(100)-oriented tetragonal BaCaLa surface [P4/nmm, No. 129], film 3.9 angstroms in thickness by r2SCAN -> computed VBM–CBM gap 0.00 eV
rhombohedral YNi4GaAl2 [R-3m, No. 166] by LDA -> computed VBM–CBM gap 0.00 eV
orthorhombic HfCoAs [Pnma, No. 62] by PBEsol -> computed VBM–CBM gap 0.00 eV
hexagonal TiIrSi [P-6m2, No. 187] by HSE06 -> computed VBM–CBM gap 0.00 eV
Nb2IrPd, film with its surfaces parallel to the (110) planes, ~8 Å thick, outermost Nb replaced by Ti by HSE06 -> computed VBM–CBM gap 0.00 eV
Be2MgZn5S8 [Amm2] by HSE06 -> computed VBM–CBM gap 4.01 eV
(110)-oriented orthorhombic BaGa2Ge2 surface [Cmcm, No. 63], film 12.2 angstroms in thickness by optB88-vdW -> computed VBM–CBM gap 0.00 eV
Lu4Te3S4 [C2/m] by B1WC -> computed VBM–CBM gap 2.15 eV
monoclinic VIrRhCo [P2/m, No. 10] by HSE06 -> computed VBM–CBM gap 0.00 eV
ordered Mg0.5Hg0.5S, film with its surfaces parallel to the (010) planes, around 9 Å in thickness, indices relative to the ordered structure's axes, outermost Hg exchanged for Zn by PBEsol+U -> computed VBM–CBM gap 1.91 eV
CsCl-type VMn by PBEsol -> computed VBM–CBM gap 0.00 eV
(11-20)-oriented hexagonal Y4ZnC2Bi surface [P-6m2, No. 187], film 3.6 angstroms in thickness by HSE06 -> computed VBM–CBM gap 0.00 eV
Nb3Cr [Fm-3m], (110) surface, 11.2 Å film by HISS -> computed VBM–CBM gap 0.00 eV
Nb2Si2BiSb [P4mm] by HSE06 -> computed VBM–CBM gap 0.00 eV
orthorhombic MnZn2N3 [Cmc2_1, No. 36] by HSE03 (remark: not the ground state) -> computed VBM–CBM gap 0.52 eV
triclinic InGa3Al4Sb4As4 [P1, No. 1] by MVS -> computed VBM–CBM gap 1.19 eV
Ir3InAl2 [P4/mmm], (110) surface, 4.2 Å film by HSE06 -> computed VBM–CBM gap 0.00 eV
monoclinic CuIrS2 [P2_1/m, No. 11] by HSE06 -> computed VBM–CBM gap 1.87 eV
Ca3PtAl3Sn2, film with its surfaces parallel to the (10-10) planes, around 12 Å in thickness, indices relative to the ordered structure's axes, outermost Ca exchanged for Li by HSE06 -> computed VBM–CBM gap 0.00 eV
(100)-oriented orthorhombic ordered AgTe0.5S0.5 surface [Cmc2_1, No. 36], film 8.9 angstroms in thickness by HSE12s -> computed VBM–CBM gap 1.61 eV
(001)-oriented orthorhombic La2PtPd2 surface [Immm, No. 71], film 4.0 angstroms in thickness by PBEsol -> computed VBM–CBM gap 0.00 eV
monoclinic Ag2CdP2S6 [C2/c, No. 15], 2D sheet, 1-layer-thick film by HLE17 -> computed VBM–CBM gap 2.80 eV [experiment: bulk Ag2CdP2S6 (C2/c): band gap 2.49 eV (298 K, diffuse reflectance)]
monoclinic AgCuS6 [C2/m, No. 12] by HSE06+D3(BJ) -> computed VBM–CBM gap 0.00 eV
orthorhombic Cd4SiGeSe8 [Amm2, No. 38] by HSEsol -> computed VBM–CBM gap 2.25 eV
(11-20)-oriented rhombohedral SrCu3 surface [R-3m, No. 166], film 4.2 angstroms in thickness by vdW-DF-cx -> computed VBM–CBM gap 0.00 eV
(10-10)-oriented hexagonal Ti3Ir2NiGa3 surface [P-62m, No. 189], film 18.4 angstroms in thickness by HSE06 -> computed VBM–CBM gap 0.00 eV
(10-10)-oriented hexagonal Ni2AuIn surface [P6mm, No. 183], film 10.2 angstroms in thickness by PBEsol -> computed VBM–CBM gap 0.00 eV
orthorhombic Nb3WC4 [Fmm2, No. 42] by HSE12 -> computed VBM–CBM gap 0.00 eV
trigonal MnSeF [P3m1, No. 156], 2D sheet, layer count 4 by r2SCAN+rVV10 -> computed VBM–CBM gap 0.00 eV
triclinic ordered Zn0.5Cd0.5N6 [P1, No. 1] by LAK -> computed VBM–CBM gap 3.42 eV
RbTlLaInO4 [P2/m] by PBEsol -> computed VBM–CBM gap 1.15 eV
Y4Al2O, film with its surfaces parallel to the (100) planes, around 11 Å in thickness, indices relative to the ordered structure's axes, outermost Y exchanged for Sc by HSE12s -> computed VBM–CBM gap 0.00 eV